Calculated properties

GGA-PBEsol run on Ge2Si2C in R3m, +2.4% biaxial strain in the (0001) plane (remark: without LO-TO splitting) finished: ω_max(Γ) = 765 cm⁻¹
r²SCAN run on Cs2Mg3SiAs4 in C222 (remark: doubtful) finished: electron band mass = 0.28 m0
GGA-PBEsol run on MnBi2 in Pnnm (remark: not the ground state; without LO-TO splitting) finished: ω_max(Γ) = 220 cm⁻¹
B1WC run on cesium sodium iron chloride double perovskite, +2.25% shear strain between [001] and [110] finished: maximum local spin moment = 4.025 Bohr magnetons, energy relative to the unstrained structure = 0.574 meV/atom, tangential stress = 0.264 GPa [experiment: unstrained Cs2NaFeCl6 (Fm-3m): ordered moment = 3.4 μB (for Fe, 1.5 K, neutron powder diffraction)]
HISS run on CdGa2SnAs4 in I-42m finished: hole effective mass (harmonic mean over directions) = 0.126 m0
GGA-PBEsol run on VTiTaO6 in P4_2nm finished: net magnetic moment μ = 0.2 μB per atom
GGA-PBEsol run on LaAuZn2Si in Imm2, on the lattice of LaAuZn2Ge finished: near-Fermi-level density of states (DOS, window half-width ≈ 0.2 eV) = 0.359 states/eV per atom, unscreened plasma energy averaged over polarisation directions = 4.740 eV, direction-averaged resistivity scaling figure of merit (ρ0λ) = 15.62 10⁻¹⁶ Ω m²
GGA-PBEsol run on Zn2SnSiSbP3 in P1 finished: ΔEf = -0.1 eV atom⁻¹
r²SCAN run on ScTiCo4Al2 in P4/mmm finished: mean atomic volume = 13 A^3/atom
r²SCAN run on Ba6SeSTe4 in C2/m finished: calculated density = 4.904 g/cm3, average nearest-neighbor distance = 3.405 Å, lattice parameter a = 25.35 Å, unit-cell parameter b = 4.861 Å, c = 8.420 Å, lattice parameter β (conventional cell) = 109.4 °
optB86b-vdW run on Hf2TaN2 in R-3m finished: ΔEf = -1.3 eV atom⁻¹
rVV10 run on ZrMoS4 in Pmmn (remark: without LO-TO splitting) finished: ω_max(Γ) = 369 cm⁻¹